Calculated properties

Task: estimate the DFT-LDA result for trigonal Ni7SnAl4 (space group P-3m1, trigonal).
Answer: computed bandgap energy 0.00 eV

Task: estimate the DFT-LDA result for rhombohedral ZnInF6 (space group R-3, rhombohedral).
Answer: computed bandgap energy 0.00 eV

Task: estimate the r²SCAN result for orthorhombic FePdB2 (space group Imma, orthorhombic) (NM calculation).
Answer: computed bandgap energy 0.00 eV

Q: What does HSE12s give for AgAlS2 (space group Pna21) (+3% uniaxial strain along [001], other dimensions held)?
A: The computed bandgap energy is 3.31 eV.
Experimentally, unstrained AgAlS2 (I-42d) has a band gap of 3.13 eV (single crystal, room-temperature gap).

Task: estimate the mBJ result for hexagonal NaBeAs (space group P63/mmc, hexagonal) (-2% (10-10) biaxial strain).
Answer: computed bandgap energy 2.14 eV

Q: What does r²SCAN+rVV10 give for orthorhombic Ga4PAsSb2 (space group Amm2, orthorhombic)?
A: The computed bandgap energy is 0.30 eV.

Q: What does HSE03 give for CaAs (space group P-62m) (+1% uniaxial strain along [0001])?
A: The computed bandgap energy is 0.17 eV.

Task: estimate the LC-ωPBE result for rhombohedral ordered Ge1.5Si1.5N4 (space group R3, rhombohedral).
Answer: computed bandgap energy 10.61 eV

Q: What does HSE06+D3(BJ) give for triclinic C4H20B4Cl2N2O6 (space group P-1, triclinic) (at p = 3 GPa)?
A: The computed bandgap energy is 5.25 eV.

Task: estimate the HSE result for hexagonal Au2Pb3 (space group P63/mmc, hexagonal).
Answer: computed bandgap energy 0.00 eV

Task: estimate the r²SCAN result for monoclinic TiMo4Co (space group C2/m, monoclinic).
Answer: computed bandgap energy 0.00 eV

Q: What does HSE06+D3(BJ) give for monoclinic C7H4Br2S (space group P21/m, monoclinic)?
A: The computed bandgap energy is 2.16 eV.

Q: What does r²SCAN give for monoclinic V4Rh4As3P (space group Pm, monoclinic)?
A: The computed bandgap energy is 0.00 eV.

Q: What does EV93 give for tetragonal Pb3In2O5Se (space group P4/mmm, tetragonal) (lattice fixed to that of Ba3In2O5Se)?
A: The computed bandgap energy is 0.44 eV.

Task: estimate the HSE result for cubic Au3PO4 (space group P-43m, cubic).
Answer: computed bandgap energy 0.00 eV

Task: estimate the DD-PBE0 result for COSe (space group R3m).
Answer: computed bandgap energy 7.30 eV